Q: What does r2SCAN give for orthorhombic Al₃Fe₃Ba₃Li₆As₈P (space group Pmmn)?
A: The volume is 20.3 Å3/atom.

Q: What does r2SCAN give for orthorhombic InYBa₃Sb₄ (space group Pna2₁)?
A: The volume is 39.1 Å3/atom.

Task: estimate the r2SCAN+rVV10 result for FeIn2Se3S (space group P21/c).
Answer: volume 24.2 Å3/atom

Task: estimate the r2SCAN result for TiMo2In (space group P4/nmm).
Answer: volume 17.9 Å3/atom

Task: estimate the r2SCAN result for rhombohedral HfNiY₃N₅ (space group R3m).
Answer: volume 14.2 Å3/atom

Task: estimate the r2SCAN+rVV10 result for orthorhombic VY₂Te₅ (space group Pbam).
Answer: volume 27.8 Å3/atom

Q: What does r2SCAN+rVV10 give for monoclinic GeSi₂Te₅ (space group C2/m)?
A: The volume is 34.0 Å3/atom.

Task: estimate the r2SCAN+rVV10 result for orthorhombic AuNiTe (space group Pnma).
Answer: volume 18.4 Å3/atom

Task: estimate the r2SCAN+rVV10 result for triclinic AgAuO·H₂O (space group P1).
Answer: volume 10.7 Å3/atom

Task: estimate the r2SCAN+U result for Li2Mn3GeO6 (space group P-31m).
Answer: volume 10.5 Å3/atom

Task: estimate the r2SCAN result for tetragonal RuAl₂O₆ (space group P4̄2₁m).
Answer: volume 9.6 Å3/atom

Task: estimate the r2SCAN+U result for cubic GaLu₃O₆ (space group Ia3̄).
Answer: volume 12.9 Å3/atom

Task: estimate the r2SCAN+rVV10 result for YReNSeF2 (space group P-1).
Answer: volume 16.6 Å3/atom

Task: estimate the r2SCAN result for tetragonal PtCo₃ (space group P4/mmm).
Answer: volume 12.2 Å3/atom

Task: estimate the r2SCAN result for orthorhombic V₆Sc₃Lu₃Ge₅Si (space group Imm2).
Answer: volume 18.4 Å3/atom

Q: What does r2SCAN+rVV10 give for 1T-titanium ditelluride?
A: The volume is 27.3 Å3/atom.
When it is measured, the volume is 26.76 Å³/atom (diffraction).

Q: What does BEEF-vdW give for Cr2CoGa2 (space group I4/mmm)?
A: The volume is 12.7 Å3/atom.

Q: What does r2SCAN give for monoclinic AuCu₂CoReGe (space group P2₁/m)?
A: The volume is 13.7 Å3/atom.

Q: What does r2SCAN give for MgGa2O2 (space group Cm)?
A: The volume is 12.4 Å3/atom.

Task: estimate the r2SCAN result for orthorhombic PbCo₄MnY₁₂ (space group Immm).
Answer: volume 25.5 Å3/atom

Task: estimate the r2SCAN result for orthorhombic TiSc₂Si₃ (space group Cmcm).
Answer: volume 16.9 Å3/atom

Task: estimate the r2SCAN result for tetragonal Ta₁₂O₁₁ (space group P4/mmm).
Answer: volume 12.8 Å3/atom

Task: estimate the r2SCAN result for delafossite AgAlO2 (space group R-3m).
Answer: volume 11.0 Å3/atom
Experimentally, AgAlO2 (P63/mmc) has a volume of 11.09 Å³/atom (diffraction).

Q: What does r2SCAN give for trigonal Mn₆VZr₄Si (space group P3̄m1)?
A: The volume is 16.6 Å3/atom.

Q: What does r2SCAN give for triclinic Sc₂PdO₄ (space group P1̄)?
A: The volume is 12.5 Å3/atom.

Task: estimate the r2SCAN result for trigonal VTaO₃F₄ (space group P3m1).
Answer: volume 14.9 Å3/atom

Task: estimate the r2SCAN result for rhombohedral AgAsSe₂ (space group R3̄m).
Answer: volume 21.4 Å3/atom
Experimentally, AgAsSe2 (R-3m) has a volume of 22.54 Å³/atom (diffraction).

Q: What does r2SCAN give for monoclinic Pt₃Ni₂ (space group C2/m)?
A: The volume is 13.6 Å3/atom.

Task: estimate the r2SCAN result for orthorhombic Al₂O₈P₂ (space group Imm2).
Answer: volume 19.3 Å3/atom
Experiment gives Al2O8P2 (P3221) a volume of 12.88 Å³/atom (298 K, diffraction).

Q: What does r2SCAN give for trigonal Mn₅Nb₂Ti₃ (space group P3̄m1)?
A: The volume is 14.5 Å3/atom.

Q: What does r2SCAN give for trigonal ZrZnN (space group P3m1)?
A: The volume is 15.1 Å3/atom.

Task: estimate the r2SCAN+rVV10 result for cinnabar HgTe (space group P3121).
Answer: volume 30.8 Å3/atom
Experimentally, HgTe (F-43m) has a volume of 33.85 Å³/atom (diffraction).